HSE06 run on tetragonal Rh₆ZnAgGa₄ (space group #139) finished: calculated VBM–CBM gap = 0.00 eV
PET-MAD-S 1.6 (machine-learned potential) run on tetragonal SnSSe (space group #109), +1.5% axial strain in the [110] direction finished: κl,avg (300 K) = 4.124 W/m-K, κL perpendicular to c at room temperature = 4.151 W/m-K, c-axis lattice thermal conductivity at room temperature = 4.070 W/m-K, mean phonon thermal conductivity κph at room temperature, excluding phonon-isotope scattering = 4.173 W/m-K
HSE06 run on hexagonal TaAl₃ (space group #194) (remark: doubtful) finished: electronic DOS in a window of about ±0.2 eV centered on the Fermi energy = 0.346 states/eV per atom
rSCAN run on orthorhombic AlB₂P₂As (space group #44) finished: average volume per atom = 15.0 Å3/atom
r2SCAN run on orthorhombic Ag₂CdSnS₂Se₂ (space group #42) finished: average volume per atom = 26.2 Å3/atom
r2SCAN run on orthorhombic CoCuAl₂ (space group #26) finished: average volume per atom = 12.3 Å3/atom
r2SCAN run on Cu2CdSiTe2S2 (space group Fmm2) (remark: doubtful) finished: average electron effective mass = 0.19 mₑ
PET-MAD-S 1.6 (machine-learned potential) run on cubic Nb₃Sb (space group #223), biaxially strained by -1.2% in the (110) plane finished: E_strained − E_unstrained = 4.642 meV atom⁻¹, mean in-plane stress (negative in compression) = -3.466 GPa
r2SCAN run on PtLi2Cu4 (space group I4/mmm) finished: calculated density = 8.116 g cm⁻³, ⟨dNN⟩ = 2.478 Å, lattice parameter a = 4.957 Å, unit-cell edge length c = 7.714 Å, mean bond length between the Li site and its 10 nearest neighbours = 2.580 Å
PBEsol+D3(BJ) run on Mg5STe4 (space group I-4m2) finished: elastic constant C13 = 39.05 GPa, elastic constant C33 = 41.11 GPa, elastic constant C44 = 17.45 GPa, νH = 0.377, aggregate compressional wave velocity VP = 3.965 km s⁻¹, isotropic aggregate VS = 1.760 km s⁻¹
HSEsol run on monoclinic Ni₃Ag (space group #12) finished: electronic DOS in a window of about ±0.4 eV centered on the Fermi energy = 0.275 states/eV per atom, spin polarisation near the Fermi level = -19.09 %, maximum spin magnetic moment on a single atom = 1.067 Bohr magnetons
HSE06 run on orthorhombic Rb₂PN₅ (space group #69) finished: calculated VBM–CBM gap = 3.21 eV
PBEsol+D3 run on tetragonal Sr₄Sb₂O (space group #107) (remark: doubtful) finished: Debye temperature ΘD from the average sound velocity = 266.2 K
PBEsol+DMFT run on VOBr (space group Pmmn) finished: largest long-lived d-shell local moment in the paramagnetic state = 1.978 Bohr magnetons, instantaneous d-shell moment (maximum over sites) = 2.185 Bohr magnetons
DD-RSH-CAM run on Sr2ZnNAs (space group P21/m) finished: calculated VBM–CBM gap = 1.74 eV
r2SCAN run on monoclinic MoW₃O₁₂ (space group #6) finished: average volume per atom = 14.0 Å3/atom
MS1 run on cubic Ru₂Si (space group #225), at 8 GPa finished: average volume per atom = 14.0 Å3/atom
optB86b-vdW run on tetragonal TiPd₃Zn₂ (space group #123) finished: electronic DOS in a window of about ±0.2 eV centered on the Fermi energy = 0.560 states/eV per atom, spin polarisation near the Fermi level = -3.20 %, maximum spin magnetic moment on a single atom = 0.247 Bohr magnetons
optB88-vdW run on orthorhombic NaLiBeS₂ (space group #46) (remark: doubtful) finished: average electron effective mass = 0.81 mₑ
r2SCAN run on tetragonal TaRh (space group #123) finished: electronic DOS in a window of about ±0.2 eV centered on the Fermi energy = 0.732 states/eV per atom, average Fermi velocity = 6.340 10⁵ m/s, G_Hill = 87.33 GPa, E_Hill = 235.3 GPa, elastic constant C11 = 406.2 GPa, elastic constant C12 = 159.7 GPa
PBEsol run on Hf3NbCN3 (space group Pmmm) finished: Debye temperature ΘD from the average sound velocity = 559.1 K
HSE06 run on tetragonal CrNi₃Zn₂ (space group #123) finished: average volume per atom = 11.4 Å3/atom
PBEsol run on tetragonal Ag₂Au (space group #139), biaxially strained by +1% in the (001) plane finished: average volume per atom = 16.8 Å3/atom
HSE03 run on trigonal CaNi₂InZn₂ (space group #164) (remark: without LO-TO splitting) finished: highest Γ-point phonon frequency = 197 cm-1
TM run on rhombohedral Ir₂TiAl₄ (space group #166), fixed Ir₂CuAl₄ cell finished: calculated VBM–CBM gap = 0.00 eV
DD-r²SCANH run on orthorhombic Ba₂GeS₄ (space group #40) finished: calculated VBM–CBM gap = 4.49 eV
rVV10 run on trigonal MoVS₃Te (space group #156) finished: formation energy from the elements = -0.76 eV atom⁻¹
PBEsol run on B31 NiSi finished: average volume per atom = 11.8 Å3/atom; vs lab value: volume = 12.09 Å³/atom (diffraction)
SevenNet-l3i5 (machine-learned potential) run on rhombohedral Sn₃PbSi (space group #160) finished: elastic constant C44 = 7.56 GPa, νH = 0.382, aggregate compressional wave velocity VP = 2.864 km s⁻¹, isotropic aggregate VS = 1.252 km s⁻¹, Debye temperature ΘD from the average sound velocity = 129.4 K
HSE06+D3(BJ) run on tetragonal Ta₃S₂ (space group #139), fixed V₃S₂ cell finished: calculated VBM–CBM gap = 0.00 eV
MACE-MPA-0 (machine-learned potential) run on Al2Cu2S2TeSe (space group Cm) (remark: without LO-TO splitting) finished: highest Γ-point phonon frequency = 361 cm-1
r2SCAN run on rhombohedral Co₂NiGe₂ (space group #160), +1.6% axial strain in the [112̄0] direction finished: lattice parameter a = 3.869 Å, unit-cell edge length c = 13.50 Å, calculated density = 9.055 g cm⁻³, ⟨dNN⟩ = 2.346 Å, smallest first-neighbour distance of nickel = 2.354 Å, distance from Ni to its farthest first-shell neighbor = 3.011 Å